r²SCAN+rVV10 predicts that a neutral Pb-on-I antisite (next to 1 Mn and 2 Pb) in PbMn2I6 (space group C2/m) (36-atom cell, from the pure elements) has a formation energy of 3.3 eV.
rSCAN predicts that As substituting for Be in BeTe (space group F-43m) (1 in 27) (remark: doubtful) has a total spin magnetic moment of the cell of 0.499 μ_B and a highest spin moment of any atom of 0.111 μ_B.
GAM predicts that rhombohedral barium bismuth oxide has a calculated widest band gap in the vicinity of the Fermi level of 0.298 eV and a calculated gap between the highest occupied and lowest unoccupied levels of 0.298 eV.
PBEsol predicts that Ca2Pd2Bi (space group P4/mbm, #127) has a calculated bandgap of 0.0 eV.
HSE06 gives Ti3B3N (space group Cmcm, #63) (remark: doubtful: it includes the strain energy of another functional's geometry) a formation enthalpy of -1.3 eV/atom.
HISS gives LaGdCd6 (space group P-6m2, #187) a calculated bandgap of 0.0 eV.
HSE06 predicts that YPt2B2C (yttrium platinum borocarbide) (space group I4/mmm, #139) has an elastic stiffness constant C33 of 395.7 GPa, an elastic stiffness constant C44 of 66.69 GPa and a VRH Poisson's ratio of 0.312.
vdW-DF3-opt2 predicts that alpha-V2O5 (space group Pmmn) has a calculated direct gap E_g,dir of 2.126 eV. In experiments on V2O5 (Pmmn), the smallest direct gap is 2.3 eV (powder, diffuse reflectance).
SCAN predicts that SrCaCu4Al6 (space group P6/mmm, #191) has a calculated bandgap of 0.0 eV.
HSE06 predicts that Y3AsP2O12 (space group C222, #21) has a mean As–neighbor distance (4 nearest neighbors) of 1.678 Å.
SOGGA11 predicts that Re substituting for Ti (next to 9 Pd and 5 Ti) in Ti3Pd5 (space group P4/mmm) (1 in 12) has a DOS within ~0.4 eV of E_F of 0.796 states/eV per atom, a spin polarization near the Fermi level of 0.07 %, a total spin magnetic moment of the cell of 0.589 μ_B and a highest spin moment of any atom of 0.291 μ_B.
LDA predicts that the (100) surface of TaIr2Ga (space group I4/mmm) (8.0 Å film) has a work function of 5.1 eV.
PBEsol gives CuGa2AsTe2 (space group F222, #22) (remark: doubtful: it relaxed to a cell whose proportions differ from the given one's by over 8%) a calculated bandgap of 0.0 eV.
r²SCAN+D3(BJ)-ATM predicts that a nanosheet of NbMoSe4 has a DOS within ~0.4 eV of E_F of 0.509 states/eV per atom.
r2SCAN gives a (100)-oriented SrScP surface (space group P4/nmm, #129) (10.4 Å film) an average nearest-neighbor distance ⟨d_NN⟩ of 2.802 Å, an extent of the slab's atomic coordinates along the surface normal of 8.898 Å and a minimum interatomic distance of 2.561 Å.
r2SCAN predicts that neutral Mg on the Sn site (Mg_Sn) in Mg2Rh4SnGe (space group P4/mmm, #123) (32-atom cell) has a DOS within ~0.4 eV of E_F of 0.270 states/eV per atom.
HSE06 gives a (11-20)-oriented TlAsTe2 surface (space group R3m, #160) (10.4 Å film) a calculated bandgap of 1.3 eV. Experiment gives bulk TlAsTe2 (amorphous) an optical gap of 0.62 eV (300 K).
rVV10 predicts that a sheet of In2Te5(II) (space group C2/c) (3 layers) has an electron affinity χ of 4.4 eV.
r2SCAN predicts that an In-for-Ga substitution (In_Ga) in WNi6Ga (space group P4/mmm, #123) (1 in 4) has a DOS within ~0.4 eV of E_F of 0.712 states/eV per atom.
HISS+SOC predicts that a neutral Se-on-Pb antisite (site 2 of 2) in MgPb2Sn2Se5 (space group Imm2) (30-atom cell) has a calculated widest band gap in the vicinity of the Fermi level of 0.667 eV and a calculated gap between the highest occupied and lowest unoccupied levels of 0.667 eV.
PBEsol+D3(BJ) gives CaAsP2 (space group P-1, #2) a calculated bandgap of 0.0 eV.
vdW-DF-cx gives MgCdTe2 (space group Pmn2_1, #31) a calculated bandgap of 1.4 eV.
r2SCAN gives Sr2CaSe3 (space group Cmcm, #63) a formation enthalpy of -2.2 eV/atom.
r2SCAN predicts that a neutral Ni vacancy (9-fold site) in Pt3Ni3Ge4 (space group Amm2) (30-atom cell, from the pure elements) has a formation energy of 0.9 eV.